Benchmark for CeAlGe (I41md)

### Net moment
| source | value | notes |
|---|---|---|
| GGA-PBEsol | 0.304 μB/atom | calculated |
| experiment | 0.4 μB | saturation moment per atom, in a saturating field, along c, 1.8 K, vibrating-sample magnetometry at 140 kOe |
| experiment | 0.2667 μB | saturation moment per atom, in a saturating field, along a, 1.8 K, vibrating-sample magnetometry at 140 kOe |

### Lattice constant c
| source | value | notes |
|---|---|---|
| GGA-PBEsol | 14.73 Å | calculated |
| experiment | 14.74 Å | body-centred tetragonal, powder X-ray diffraction |
| experiment | 14.692 Å | 295 K, powder X-ray diffraction |
| experiment | 14.702 Å | powder X-ray diffraction |
| experiment | 14.75 Å | LaPtSi-type tetragonal, single crystal, 250 K, single-crystal x-ray diffraction |

### Lattice constant a
| source | value | notes |
|---|---|---|
| GGA-PBEsol | 4.193 Å | calculated |
| experiment | 4.285 Å | powder X-ray diffraction |